Simulation summary

Calculations on a lead atom occupying an indium lattice site (Pb_{In}) in h-YInO₃ (1 in 6) with HSE06 yield a calculated largest energy gap near the Fermi level of 1.383 eV, a calculated energy gap between occupied and unoccupied states of 0.739 eV, a total magnetic moment per cell of 1 Bohr magnetons and a largest on-site spin moment of 0.217 Bohr magnetons. As measured, undoped YInO3 (P63cm) has a band gap of 3.8 eV (powder, diffuse reflectance edge). With HSE06, we obtain for TiCoNiGa (space group F4̄3m, no. 216) (remark: doubtful: it includes the strain energy of another functional's geometry) an enthalpy of formation of -0.65 eV atom⁻¹.